First-principles data

| Crystal | Symmetry | System | measured | Theory | Remark | Result |
|---|---|---|---|---|---|---|
| BaPdAs₂ | Cmcm, No. 63 | - | - | r2SCAN+rVV10 | - | E_form -0.94 eV/atom |
| MgSb2O6 | P-31m | - | MgSb2O6 (bystromite, P42/mnm): density = 5.7 g/cm³ (natural mineral) | r²SCAN | - | mass density 5.75 g/cm3; energy relative to competing phases 72 meV atom⁻¹; atomization energy per atom 4.53 eV/atom |
| ZnAu₂O₄ | Fddd, No. 70 | - | - | r²SCAN | - | net magnetization 0.00 μB/atom |
| ScRh3 | Pm-3m | - | - | r²SCAN | - | room-temperature resistivity 14.2 μΩ·cm |
| MgZrGa₂ | P4/mmm, No. 123 | - | - | GGA-PBEsol | - | E_form -0.48 eV/atom |
| LaI₂ | I4/mmm, No. 139 | - | resistivity = 64 μΩ cm (polycrystal, 298 K, AC potential drop) | r²SCAN | - | room-temperature resistivity 65.9 μΩ·cm |
| ordered LiI₀.₅Br₀.₅ | Pna2₁, No. 33 | - | - | r2SCAN+rVV10 | without LO-TO splitting | top zone-centre optical mode 358 cm-1 |
| BaPtI₆ | C2/c, No. 15 | temperature: 300 | - | Boltzmann equation in PET-OMAD, on a structure that the potential relaxed and DFT didn't | - | average κ_L at 300 K (MLIP, BTE) 0.24 W m-1 K-1; lattice thermal conductivity along the most conductive direction at 300 K from the Boltzmann transport equation with a machine-learned potential 0.31 W m-1 K-1; lattice contribution to the thermal conductivity at 300 K, minimized over direction (Boltzmann equation, ML interatomic potential) 0.20 W m-1 K-1; ratio of maximum to minimum directional lattice thermal conductivity at 300 K from the Boltzmann transport equation with a machine learning interatomic potential 1.51; directionally averaged lattice thermal conductivity κ_L of the isotopically pure crystal at 300 K from the phonon BTE with an ML potential 0.24 W m-1 K-1; average fractional linewidth Γ/ω at T = 300 K from the phonon BTE with an ML potential 6.7 % |
| ZrNbGa | I4/mmm, No. 139 | - | - | GGA-PBEsol | - | E_form -0.48 eV/atom |
| LaZn3N3 | P63/m | - | - | HSE | - | net magnetization 0.00 μB/atom |
| CaUO4 | R-3m | - | highest zone-centre phonon = 695 cm⁻¹ (powder, micro-Raman spectroscopy) | r2SCAN+rVV10 | without LO-TO splitting | top zone-centre optical mode 694 cm-1 |
| Sr₂ZnN₂ | I4/mmm, No. 139 | - | - | r²SCAN | - | net magnetization 0.00 μB/atom |
| IrTe₆Cl₃ | R-3c, No. 167 | - | - | r2SCAN+D4 | - | volume per atom 29.5 Å3/atom |
| BiNi₃S₃ | C2, No. 5 | - | - | r2SCAN, from the Fermi surface | - | direction-averaged plasma frequency 1.81 eV |
| Ba2RuH6 | Fm-3m | - | - | r2SCAN+rVV10 | - | mass density 4.98 g/cm3; energy relative to competing phases -185 meV atom⁻¹; atomization energy per atom 3.47 eV/atom |
| rock-salt MnSe | - | - | density = 5.45 g/cm³ (cubic, 298 K), cohesive energy = 680 kJ/mol (heats of formation) | r²SCAN | - | mass density 5.58 g/cm3; energy relative to competing phases 40 meV atom⁻¹; atomization energy per atom 3.78 eV/atom |
| YRh2B2C | I4/mmm | - | - | r²SCAN | - | volume per atom 12.2 Å3/atom |
| ThIrAl | P-62m, No. 189 | - | - | linear response in r2SCAN | - | λ_e-ph 0.41 |
| KIO₃ | Pnma, No. 62 | - | - | r²SCAN | - | net magnetization 0.00 μB/atom |
| ThCr₂B₆ | Immm, No. 71 | - | - | r²SCAN | - | E_form -0.56 eV/atom |
| Pd₂Te₂I | Cmmm, No. 65 | - | - | r2SCAN+rVV10 | - | volume per atom 25.2 Å3/atom |
| MgPd₂Sn₂ | P-3m1, No. 164 | - | - | GGA-PBEsol | - | E_form -0.58 eV/atom |
| Tl2Sr2O3 | I213 | - | - | a learned potential, at 300 K with vibrations, on a structure that the potential relaxed and DFT didn't | - | MLIP atomic volume at 300 K with phonon contributions 18.35 Å3/atom |
| Ag₃F₂ | R32, No. 155 | - | - | r²SCAN | - | mass density 6.91 g/cm3; atomization energy per atom 2.80 eV/atom; N(E_F) 0.193 per eV per atom |